Simulation summary

Al₂Fe (I4/mmm, no. 139) (in the unit cell of RuAl₂) was studied in PET-OMat-S (machine-learned potential), where its elastic constant C44 equals 112.9 GPa, its Poisson's ratio (Hill average) equals 0.193, its longitudinal speed of sound in a polycrystal equals 6.256 km/s, its transverse speed of sound in a polycrystal equals 3.861 km/s and its elastic Debye temperature equals 526.0 K.
Within HSE06@PBE, Al₅As₆Ga₂InSb₂ (Pm, no. 6) is found to have a computed smallest direct gap of 1.300 eV.
SnGe5Si2 (R3m) (-1.5% biaxial strain in the (0001) plane) was studied in PBE, where its volume equals 23.8 Å³/atom.
Within PBEsol, GeO₈Sn₃ (C2/m, no. 12) (+1% (001) biaxial strain) is found to have a volume of 11.6 Å³/atom.
rubidium auride (Pm3̄m, no. 221) (+0.75% (001) biaxial strain) was studied in PBE, where its static dielectric constant equals 10.0.
A two-dimensional crystal of GeSSe (under an in-plane biaxial strain of -1.6%) was studied in HSE06 (remark: doubtful: the step to a band edge, which was taken from another method's bands, may not hold here), where its ionization energy equals 5.68 eV.
Within r2SCAN+rVV10, PbS₂Se₂W (P2/m, no. 10) (remark: doubtful) is found to have a density of states within about 0.2 eV of the Fermi level of 0.272 states/eV per atom.
Within PBEsol, Ge3Si3N8 (C2) is found to have a computed smallest direct gap of 2.809 eV.
Within r2SCAN+D3(BJ), GaSbSe₂Te (C2/m, no. 12) ((100) in-plane biaxial strain of +3%, no out-of-plane cell relaxation) (remark: doubtful) is found to have a density of states within about 0.2 eV of the Fermi level of 0.254 states/eV per atom and an energy relative to the unstrained cell of 14.73 meV/atom.
Zn3SeTe2 (I-4m2) (+1.2% uniaxial strain along [001]) was studied in PBEsol, where its volume equals 26.1 Å³/atom.
N₃Nb₂ (P3̄m1, no. 164) was studied in PET-OMat-S (machine-learned potential) (remark: without LO-TO splitting), where its highest zone-center phonon frequency equals 1057 cm-1.
When unstrained ZrSiS (P4/nmm) is measured, the volume is 16.95 Å³/atom (diffraction). ZrSiS (P4/nmm) (+2.4% biaxial strain in the (001) plane) was studied in MACE-MPA-0+D3(BJ) (machine-learned potential), where its volume equals 16.9 Å³/atom.
PbSSeSn (Pmm2, no. 25) was studied in PBE, where its shear modulus (Hill average) equals 19.97 GPa, its Young's modulus (Hill average) equals 51.48 GPa, its Poisson's ratio (Hill average) equals 0.289, its longitudinal speed of sound in a polycrystal equals 3.254 km/s, its transverse speed of sound in a polycrystal equals 1.774 km/s and its elastic Debye temperature equals 192.7 K.
Within r2SCAN, anatase hafnium(IV) oxide (I4₁/amd, no. 141) ((001) in-plane biaxial strain of +1%, no out-of-plane cell relaxation) is found to have a mean electron effective mass of 0.62 m_e.
A two-dimensional crystal of germanium(II) selenide was studied in PBEsol, where its lowest optical phonon at the zone centre (negative if imaginary) equals 71.31 cm⁻¹.
tetragonal lanthanum oxide chloride (-1.5% (001) biaxial strain) was studied in PBEsol, where its energy relative to the unstrained cell equals 3.723 meV/atom and its mean in-plane stress, positive in tension equals -2.094 GPa.
Within RPBE, NbO₃Sr (Imma, no. 74) (at a pressure of 5 GPa) is found to have a computed band gap of 0.00 eV.
Within PBE+D3(BJ), SnTe₈Ti₂Zr (C2/m, no. 12) ([010] axis strained uniaxially by -2.25%) is found to have a density of states within about 0.4 eV of the Fermi level of 0.517 states/eV per atom, an energy relative to the unstrained cell of 1.887 meV/atom and a uniaxial stress, positive in tension of -0.986 GPa.
Within MACE-MPA-0 (machine-learned potential), ThB6 (Pm-3m) is found to have a lowest optical phonon at the zone centre (negative if imaginary) of 130.8 cm⁻¹.
Within PBE, AlAs₃Ga₂ (Imm2, no. 44) is found to have a hole mass (harmonic mean over directions) of 0.107 m_e.
Within PBE, Cd₃Se₄Zn (P4̄3m, no. 215) is found to have a bulk modulus of 48 GPa.
Cr₄HfN₆Zr (P3m1, no. 156) was studied in PET-OMat-S (machine-learned potential), where its volume equals 9.9 Å³/atom.
Within PBEsol, Cu2SnS3 (Cc) (+0.8% biaxial strain in the (100) plane) is found to have an energy relative to the unstrained cell of 0.963 meV/atom and a mean in-plane stress, positive in tension of 1.128 GPa.
Rh5PtB6 (R32) (-0.5% biaxial strain in the (0001) plane) was studied in PBEsol, where its energy relative to the unstrained cell equals 0.520 meV/atom and its mean in-plane stress, positive in tension equals -1.471 GPa.